K3ErI6 (Fm-3m) by GGA-PBEsol => computed band gap 0.00 eV
CuAu-ordered Ga2AsP (P-4m2), -1.5% biaxial strain in the (001) plane by PBE0@PBE => computed band gap 2.34 eV; vs measured: unstrained Ga2AsP (alloy, F-43m): band gap 2.0 eV (300 K)
Pb7S4Se3 (R-3m), -3% uniaxial deformation along [11-20] by HSE03 => computed smallest direct gap 0.527 eV
CGePbS (P3m1) by rev-vdW-DF2 => formation energy 0.40 eV/atom
cassiterite (stannic oxide) by MACE-MPA-0 (machine-learned potential) => energy relative to the P3221 structure -341.0 meV/atom
ErMn10P2 (Immm) by GGA-PBE => formation energy -0.23 eV/atom
intermetallic Fe2PtNi5 (P4/mmm) by GGA-PBEsol => density of states within about 0.2 eV of the Fermi level 0.806 states/eV per atom, spin polarisation near the Fermi level -60.15 %, largest spin moment on one atom 2.917 μB
Si2CGe (P-4m2), +1% biaxial strain in the (001) plane by PET-OMAD-S (machine-learned potential) (remark: without LO-TO splitting) => highest zone-center phonon frequency 613 cm-1
C54 TiSi2 (Fddd), -1.6% biaxial strain in the (010) plane by GGA-PBEsol (remark: doubtful: it includes the strain energy of another functional's geometry) => energy relative to the unstrained cell 0.083 meV/atom
lithium bismuth zirconium oxide LiBiZr2O6 (R3) by MACE-MPA-0 (machine-learned potential) => bulk modulus 82 GPa
indium gallium sulfide InGa3S4 (P3m1) by PBE+D3(BJ) => formation energy -0.68 eV/atom
Hf3SnS3Se5 (P3m1) by DFT-LDA => computed smallest direct gap 0.844 eV
MnAu2Al (Fm-3m) by DFT-LDA => volume 15.2 Å³/atom
molybdenum(VI) oxide (MoO3), two-dimensional crystal, +1% in-plane biaxial strain by HSE06@PBE => ionization energy 9.64 eV
aluminum telluride Al3Te4 (Fd-3m) by r2SCAN meta-GGA (remark: without LO-TO splitting) => highest zone-center phonon frequency 310 cm-1
hafnium titanate (HfTiO4) (Pmc21), (100)-plane biaxial strain: -0.75% by HSE06 hybrid DFT => computed band gap 4.34 eV; vs measured: HfTiO4 (orthorhombic, Pbcn): optical gap 3.42 eV (film, annealed, indirect allowed transition, XPS Hf:Ti 0.38:0.62, optical absorption)
S3SeTi2 (P3m1), (0001)-plane biaxial strain: -0.75% by rev-vdW-DF2 => strain normal to the (0001) plane 0.486 %
MgZnSiGeO6 (R3), +3% biaxial strain in the (0001) plane, other dimensions held by GGA-PBEsol => computed band gap 2.73 eV
AlC2Ta3 MAX phase, +2% uniaxial deformation along [0001] by LAK => density of states within about 0.4 eV of the Fermi level 0.150 states/eV per atom
Al2B3Sb5 (I-4m2) by GGA-PBE => density 5.060 g/cm³, mean distance to the nearest neighbour 2.409 Å, lattice constant a 3.966 Å, lattice constant c 29.01 Å, mean distance from the B site to its 4 nearest neighbours 2.356 Å
titanium tin telluride TiSnTe (P3m1) by MACE-MPA-0 (machine-learned potential) => formation energy -0.30 eV/atom
N2OTi2 (Cmc21) by PW91 => computed band gap 2.12 eV
InGa4N2Sb3 (R3m) by PET-OMat-S (machine-learned potential) => lowest optical phonon at the zone centre (negative if imaginary) 19.95 cm⁻¹
Se3SiTl2 (P-1) by rSCAN (remark: doubtful: it includes the strain energy of another functional's geometry) => formation energy -0.54 eV/atom
Mo4Se7Te (Cm) by GGA-PBEsol => density 6.742 g/cm³, mean distance to the nearest neighbour 2.537 Å, lattice constant a 11.97 Å, lattice constant b 6.490 Å, lattice constant c 8.969 Å, β of the conventional cell 131.2 °
intermetallic RuNi (R-3m), (0001)-plane biaxial strain: +3% by optB88-vdW => volume 13.1 Å³/atom
Ga3InSe2Te2 (P3m1), (0001)-plane biaxial strain: -2.4% by HSE06@PBE => computed band gap 1.18 eV
Bi2Al2As3I3, sheet by r2SCAN meta-GGA (remark: doubtful) => electron affinity 4.11 eV
intermetallic Ni2AuSn (P4/mmm), (001) in-plane biaxial strain of +3.6%, no out-of-plane cell relaxation by PET-OMat-S (machine-learned potential) => energy relative to the unstrained cell 32.33 meV/atom, mean in-plane stress, positive in tension 8.824 GPa
Br2Cl4K2Os (Imm2), under 2 GPa pressure by HSE06 hybrid DFT => net magnetic moment 0.22 μB/atom
MoS2Se2Ta (P-6m2) by GGA-PBE => density of states within about 0.2 eV of the Fermi level 0.445 states/eV per atom
zirconium niobium silicide ZrNbSi2 (Pmc21) by PET-OMat-S (machine-learned potential) (remark: without LO-TO splitting) => highest zone-center phonon frequency 417 cm-1